{"compound": "rokühnite (H4FeO2Cl2)", "method": "DFT-PBE", "remark": "doubtful", "theoretical largest gap near EF [eV]": 0.973}
{"compound": "In2AlGaO6", "space_group": "R3", "method": "DFT-PBEsol", "theoretical largest gap near EF [eV]": 2.118, "theoretical energy gap between occupied and unoccupied states [eV]": 2.118}
{"compound": "B1 LiCl", "system": "Li-site Mg (MgLi), 1 out of 16", "method": "DFT-PBEsol", "theoretical largest gap near EF [eV]": 5.342, "theoretical energy gap between occupied and unoccupied states [eV]": 0.000, "expt.": "undoped LiCl (Fm-3m): band gap = 9.4 eV"}
{"compound": "MoSSe", "system": "S-site As (AsS) in a sheet, As doping level: 25%", "method": "revTPSS", "theoretical largest gap near EF [eV]": 1.532, "theoretical energy gap between occupied and unoccupied states [eV]": 0.000}
{"compound": "trigonal Mg2CdO3", "space_group": "P-3m1, #164", "system": "O-site N (NO) (next to 3 Cd and 3 Mg), 1 out of 12", "method": "DFT-PBE", "remark": "doubtful", "theoretical largest gap near EF [eV]": 1.204}
{"compound": "B20 RuSi", "method": "DFT-PBEsol", "theoretical largest gap near EF [eV]": 0.237, "theoretical energy gap between occupied and unoccupied states [eV]": 0.237, "expt.": "band gap = 0.31 eV (activated resistivity)"}
{"compound": "CaSbAsO6", "space_group": "P312", "system": "neutral Ca interstitial, 27-atom cell", "method": "HSE06@PBE", "remark": "doubtful", "theoretical largest gap near EF [eV]": 2.608}
{"compound": "GeSb2SeTe3", "system": "sheet", "method": "DFT-PBE", "theoretical largest gap near EF [eV]": 0.623, "theoretical energy gap between occupied and unoccupied states [eV]": 0.623}
{"compound": "orthorhombic In5Al2P6As", "space_group": "Imm2, #44", "method": "DFT-PBE", "theoretical largest gap near EF [eV]": 0.743, "theoretical energy gap between occupied and unoccupied states [eV]": 0.743}
{"compound": "trigonal ordered In0.25Ga0.75Se", "space_group": "P3m1, #156", "system": "Se-site Sb (SbSe) (site 3 of 4), 6.25% Sb doping, -1% biaxial strain in the (0001) plane", "method": "PBE+D3(BJ)", "remark": "doubtful: the moment doesn't fit the electron count, so bands are partly filled on this k-mesh", "theoretical largest gap near EF [eV]": 0.280, "theoretical energy gap between occupied and unoccupied states [eV]": 0.000}
{"compound": "monoclinic GaAl2N3", "space_group": "Cm, #8", "system": "Al-site Pb (PbAl) (site 4 of 4), 1 out of 12", "method": "DFT-PBEsol", "theoretical largest gap near EF [eV]": 1.729, "theoretical energy gap between occupied and unoccupied states [eV]": 0.000, "expt.": "GaAl2N3 (alloy, P63mc): band gap = 4.87 eV (film, optical transmittance and reflectance)"}
{"compound": "trigonal MgCdZn2O4", "space_group": "P3m1, #156", "system": "neutral Zn antisite on the Cd site (ZnCd), supercell of 32 atoms", "method": "DFT (LDA)", "theoretical largest gap near EF [eV]": 0.540, "theoretical energy gap between occupied and unoccupied states [eV]": 0.540}
{"compound": "RbAu", "space_group": "Pm-3m", "system": "Hg substituting for Au, 1 in 16", "method": "HSE03", "theoretical largest gap near EF [eV]": 0.212, "theoretical energy gap between occupied and unoccupied states [eV]": 0.000, "max. atomic spin moment ms [μ_B]": 0.017}
{"compound": "monoclinic Al6N5P", "space_group": "Cm, #8", "system": "neutral Al vacancy (VAl) (site 2 of 6), supercell of 36 atoms", "method": "DFT-PBE", "theoretical largest gap near EF [eV]": 1.143, "theoretical energy gap between occupied and unoccupied states [eV]": 0.243}
{"compound": "rhombohedral InAl2GaS6", "space_group": "R3, #146", "system": "neutral Al vacancy (VAl) (site 2 of 2), supercell of 30 atoms", "method": "DFT (LDA)", "theoretical largest gap near EF [eV]": 1.324, "theoretical energy gap between occupied and unoccupied states [eV]": 0.000}
{"compound": "Mg3CdZn2O6", "space_group": "P3m1", "method": "DFT-HSE06", "theoretical largest gap near EF [eV]": 2.180, "theoretical energy gap between occupied and unoccupied states [eV]": 2.180}
{"compound": "rhombohedral LiPF6", "space_group": "R-3, #148", "method": "HSE06@PBE", "theoretical largest gap near EF [eV]": 10.83, "theoretical energy gap between occupied and unoccupied states [eV]": 10.83}
{"compound": "monoclinic Na2ZnHfO4", "space_group": "C2/m, #12", "system": "Hf-site La (LaHf), La doping level: 16.7%", "method": "r2SCAN+rVV10", "theoretical largest gap near EF [eV]": 3.606, "theoretical energy gap between occupied and unoccupied states [eV]": 0.000}
{"compound": "Ge3Si3N8", "space_group": "P-6", "system": "neutral Si vacancy, 28-atom cell", "method": "DFT-PBEsol", "remark": "doubtful: the moment doesn't fit the electron count, so bands are partly filled on this k-mesh", "theoretical largest gap near EF [eV]": 2.467, "theoretical energy gap between occupied and unoccupied states [eV]": 0.000}
{"compound": "monoclinic LiAgSe", "space_group": "P2_1, #4", "system": "neutral Li self-interstitial (Li_i), supercell of 24 atoms", "method": "WC", "theoretical largest gap near EF [eV]": 0.358, "theoretical energy gap between occupied and unoccupied states [eV]": 0.000}
{"compound": "C", "system": "N substituting for C in a sheet, under +1.5% of biaxial strain in its plane, 12.5% N", "method": "DFT-PBEsol", "remark": "doubtful", "theoretical largest gap near EF [eV]": 0.581}
{"compound": "2H-WSe2", "system": "Se-site Cl (ClSe), 1 out of 16", "method": "DFT-PBE", "theoretical largest gap near EF [eV]": 0.298, "theoretical energy gap between occupied and unoccupied states [eV]": 0.000, "expt.": "undoped WSe2 (P63/mmc): band gap = 1.2 eV (indirect)"}
{"compound": "rhombohedral BiRu2AsO6", "space_group": "R3, #146", "system": "As-site P (PAs), 1 out of 4", "method": "r2SCAN0", "theoretical largest gap near EF [eV]": 1.841, "theoretical energy gap between occupied and unoccupied states [eV]": 0.910}
{"compound": "orthorhombic MgGaAlO4", "space_group": "Imma, #74", "system": "neutral O vacancy (VO) (next to 1 Al, 2 Ga and 1 Mg), supercell of 28 atoms", "method": "HSE06@PBE", "theoretical largest gap near EF [eV]": 2.975, "theoretical energy gap between occupied and unoccupied states [eV]": 2.975}
{"compound": "Mo3Se2S4", "system": "two-dimensional crystal", "method": "DFT-PBE", "theoretical largest gap near EF [eV]": 1.572, "theoretical energy gap between occupied and unoccupied states [eV]": 1.572}
{"compound": "beta-Si3N4", "system": "Si-site Ce (CeSi), 1 out of 12", "method": "HSE03", "theoretical largest gap near EF [eV]": 2.495, "theoretical energy gap between occupied and unoccupied states [eV]": 2.495, "expt.": "undoped Si3N4 (amorphous): band gap = 5.0 eV (298 K)"}
{"compound": "Al3GaN4", "space_group": "Pm-3m", "system": "neutral N interstitial, 32-atom cell", "method": "HSEsol", "theoretical largest gap near EF [eV]": 2.023, "theoretical energy gap between occupied and unoccupied states [eV]": 0.000, "total spin magnetic moment of the cell [μ_B]": 1, "max. atomic spin moment ms [μ_B]": 0.245, "expt.": "Al3GaN4 (alloy, P63mc): band gap = 5.2 eV (film, doped, 295 K, photoluminescence)"}
{"compound": "rhombohedral CrCl3", "space_group": "R-3", "system": "Co substituting for Cr, 1 in 8", "method": "rVV10", "theoretical largest gap near EF [eV]": 1.239, "theoretical energy gap between occupied and unoccupied states [eV]": 1.239, "expt.": "undoped CrCl3 (R-3): optical gap = 1.76 eV (single crystal, low-temperature absorbance)"}
{"compound": "α-CaAlF5", "system": "neutral interstitial O (O_i), supercell of 28 atoms", "method": "HSE06@PBE", "theoretical largest gap near EF [eV]": 6.207, "theoretical energy gap between occupied and unoccupied states [eV]": 6.207}
{"compound": "tetragonal Sc2GaAlN4", "space_group": "I-4, #82", "system": "neutral Sc vacancy (VSc) (site 2 of 2), supercell of 32 atoms", "method": "DFT-r2SCAN", "theoretical largest gap near EF [eV]": 1.590, "theoretical energy gap between occupied and unoccupied states [eV]": 0.000}
{"compound": "trigonal ordered W0.5Mo0.5S2", "space_group": "P-3m1, #164", "method": "DFT (LDA)", "theoretical largest gap near EF [eV]": 0.834, "theoretical energy gap between occupied and unoccupied states [eV]": 0.834, "expt.": "W0.5Mo0.5S2 (alloy, P63/mmc): band gap = 1.4 eV (photoluminescence at ambient conditions)"}
{"compound": "2H-SiC", "space_group": "P63mc", "system": "neutral C-on-Si antisite, 36-atom cell", "method": "HSEsol", "theoretical largest gap near EF [eV]": 3.081, "theoretical energy gap between occupied and unoccupied states [eV]": 3.081, "expt.": "undoped SiC (2H, P63mc): band gap = 3.3 eV"}